First-principles data

According to MACE-MPA-0 (machine-learned potential), a Mo substitutional on Al ($\mathrm{Mo_{Al}}$) in Pt$_{3}$Al (I4/mcm) (substitution level 1/8) (remark: doubtful) has a substitution energy of 1.63 eV.
At the GGA-PBEsol level, a neutral interstitial Li atom ($\mathrm{Li_{i}}$) in filled skutterudite ThFe$_{4}$P$_{12}$ (relative to the pure elements, supercell of 34 atoms) shows a defect formation energy of 1.84 eV.
At the r2SCAN+rVV10 level, Co$_{3}$NiPt$_{4}$Se$_{16}$ (P1) shows a DOS near E$_{F}$ (about ±0.4 eV) of 0.288 states/eV per atom and a ΔH$_{mix}$ relative to CoPtSe$_{4}$ (P1) and NiPtSe$_{4}$ (P1) of -5.894 meV per atom.
According to r2SCAN+D3(BJ), a Br substitutional on Te ($\mathrm{Br_{Te}}$) in SrYCuSeTe$_{2}$ (Cmcm) (substitution level 1/12) has a calculated largest energy gap near the Fermi level of 0.898 eV and a calculated electronic gap between occupied and empty levels of 0.000 eV.
At the MACE-MPA-0 (machine-learned potential) level, a Ni substitutional on Pd ($\mathrm{Ni_{Pd}}$) in BaPdAg$_{2}$Ga$_{4}$ (R-3m) (substitution level 1/4) shows a substitution energy of 0.76 eV.
In experiments on La2O3 (Ia-3), the volume is 18.62 Å³/atom (diffraction). According to r²SCAN, La2O3 (R-3c) has a volume of 17.6 Å³/atom.
At the GGA-PBEsol level, an As substitutional on P ($\mathrm{As_{P}}$) (site 3 of 3) in Al$_{4}$NP$_{3}$ (R3m) (substitution level 1/12) shows a substitution energy of 0.50 eV.
According to PBEsol+DMFT, the (10-10) surface of MgFe$_{2}$ (P6$_{3}$/mmc) (film thickness 4.1 Å) has a maximum dynamically screened moment of a d shell in the paramagnetic state of 2.458 μB and a maximum instantaneous local moment of a d shell of 2.659 μB.
According to PBEsol+D3(BJ), an In substitutional on Ge ($\mathrm{In_{Ge}}$) in Sr$_{2}$GeO$_{4}$ (P2$_{1}$/c) (substitution level 1/4) (remark: doubtful) has a calculated largest energy gap near the Fermi level of 2.276 eV.
According to SevenNet-l3i5 (machine-learned potential), a Cl substitutional on Se ($\mathrm{Cl_{Se}}$) (next to 6 Pb) in PbSnSe$_{2}$ (R-3m) (substitution level 1/16) has a substitution energy of -0.41 eV.
At the HSE level, the (010) surface of PdAu$_{6}$In$_{2}$ (C2/m) (film thickness 6.2 Å) shows a DOS near E$_{F}$ (about ±0.2 eV) of 0.219 states/eV per atom.
At the r2SCAN+SOC level, Sc$_{4}$Pd$_{5}$Ag (P4/mmm) (remark: doubtful: it includes the strain energy of another functional's geometry) shows a formation energy of -0.81 eV per atom.
At the GGA-PBEsol level, a Te substitutional on Se ($\mathrm{Te_{Se}}$) in La$_{2}$AsSe (P4/mmm) (substitution level 1/8) shows a substitution energy of 1.06 eV.
According to SevenNet-0 (machine-learned potential), the neutral S vacancy ($\mathrm{V_{S}}$) (site 1 of 3) in NaAlP$_{2}$S$_{6}$ (Fdd2) (relative to the pure elements, supercell of 40 atoms) has a defect formation energy of 0.71 eV.
At the r2SCAN+rVV10 level, the (001) surface of Co2Ge (P4/nmm) (11.7 Å film) shows a γ$_{surf}$ of 1.43 J/m^2.
At the HSE level, KICl2 (C2/c) shows a formation energy of -1.18 eV per atom.